orthorhombic TiZrN2 (010) in Pmmn (4.5 Å thick film) was studied in DFT (PBE), where its surface energy equals 1.30 J/m2.

trigonal AlInCu2O4 (10-10) in P-3m1 (13.3 Å thick film) was studied in r2SCAN+D3(BJ)-ATM (remark: doubtful: it includes the strain energy of another functional's geometry), where its surface energy equals 0.67 J/m2.

Within SevenNet-l3i5 (machine-learned potential), orthorhombic PtCo2Fe3 in Cmmm is found to have a volume of 12.1 Å³/atom.

Within DFT (PBEsol), an ultrathin sheet of rhombohedral HfPbNP in R3m (number of layers: 3) is found to have a density of states within about 0.2 eV of the Fermi level of 0.383 states/eV per atom.

rhombohedral Sn2NiPtHf2 (11-20) in R3m (4.4 Å thick film) was studied in DFT (PBEsol), where its mean distance to the nearest neighbour equals 2.517 Å, its distance between the film's outermost nuclei equals 2.628 Å and its shortest distance between two atoms equals 2.372 Å.

An ultrathin sheet of rhombohedral Ga2SeS in R3m (layer count 1) was studied in HSE06@PBE (remark: doubtful), where its ionization energy equals 6.72 eV.

Within DFT (LDA), tetragonal ZrHfC2 (110) in P4/mmm (4.7 Å thick film) (remark: doubtful) is found to have a density of states within about 0.2 eV of the Fermi level of 0.087 states/eV per atom.

monoclinic HZO (HfZrO4) in P21 was studied in hybrid DFT (HSE06), where its theoretical band gap equals 5.31 eV.

trigonal Sn5SiC6 in P31m was studied in hybrid DFT (HSE06), where its theoretical band gap equals 2.41 eV.

Within WC, tetragonal HfCo2Si2 in I4/mmm is found to have a density of states within about 0.2 eV of the Fermi level of 0.535 states/eV per atom.

orthorhombic ZnCd3Te2Se2 in Cmm2 was studied in DFT (PBE), where its mean distance from Te to its 4 nearest neighbours equals 2.792 Å.

Within DFT (r2SCAN), bismuth replacing zirconium (site 2 of 2) in orthorhombic Zr3SiO8 in Cmmm (on 1 of 6 sublattice sites) is found to have a substitution energy of 8.27 eV.

Within SCC-DFTB (tight binding), the neutral vacancy in c-silicon (32-atom host supercell) is found to have a net spin moment of the cell of 0.000 μB and a largest spin moment on one atom of 0.000 μB.

A (10-10) slab of hexagonal silicon carbide (SiC) in P63/mmc (7.4 Å thick film) was studied in DFT (PBEsol), where its mean distance to the nearest neighbour equals 1.986 Å, its distance between the film's outermost nuclei equals 6.375 Å and its shortest distance between two atoms equals 1.960 Å.

Within DFT (r2SCAN), cubic TeSe3 in Im-3m (remark: doubtful: the cell and its end members may not have kept one structure) is found to have an energy of mixing from Te and Se in the Pm-3m structure of 1.688 meV/atom.

Within PBE+D3(BJ), the (110) surface of KAg3Se2 in C2/m (12.7 Å film) (remark: doubtful: it includes the strain energy of another functional's geometry) is found to have a surface energy of 0.56 J/m2.

Within revPBE, trigonal NiPdCo (11-20) in P3m1 (3.9 Å thick film) is found to have a net magnetic moment of 1.03 μB/atom.

A (100) slab of orthorhombic hafnium titanate (HfTiO4) in Pmma (5.8 Å thick film) was studied in MACE-MPA-0 (machine-learned potential), where its surface energy equals 0.73 J/m2.

A neutral lithium-on-niobium antisite defect (site 2 of 2) in rhombohedral Nb2LiNaO6 in R3 (40-atom cell, chemical potentials of the pure elements) was studied in SevenNet-l3i5+D3(BJ) (machine-learned potential), where its formation energy equals 10.85 eV.

Within PBE+D3(BJ), an ultrathin sheet of monoclinic SnGeSe4 in P2/m (number of layers: 2) is found to have a mean distance to the nearest neighbour of 2.616 Å, a height between the outermost atoms of 9.081 Å and a mean spacing of the layers of 5.929 Å.

Within revPBE+D3(BJ), a neutral magnesium self-interstitial in rhombohedral Sn2CdMgO6 in R3 (40-atom host supercell) is found to have a theoretical widest gap near the Fermi level of 1.585 eV and a theoretical gap between filled and empty levels of 0.000 eV.

Within DFT (PBEsol), tetragonal bismuth oxytelluride (Bi2O2Te) in I4/mmm is found to have a lattice constant a of 3.964 Å, a lattice constant c of 12.61 Å, a density of 9.681 g/cm³, a mean distance to the nearest neighbour of 2.547 Å and a shortest distance between two atoms of 2.334 Å. Measurements on it find a = 3.98, c = 12.7 Å (tetragonal layered).

monoclinic Zr2GeSi3O12 in P2 was studied in MACE-MPA-0+D3(BJ) (machine-learned potential), where its highest zone-centre vibration of the computed cell equals 1029 cm⁻¹.

Within PBEsol+D3, a sheet of InGaS2 in R3m (3 layers) is found to have a theoretical smallest direct gap of 1.213 eV.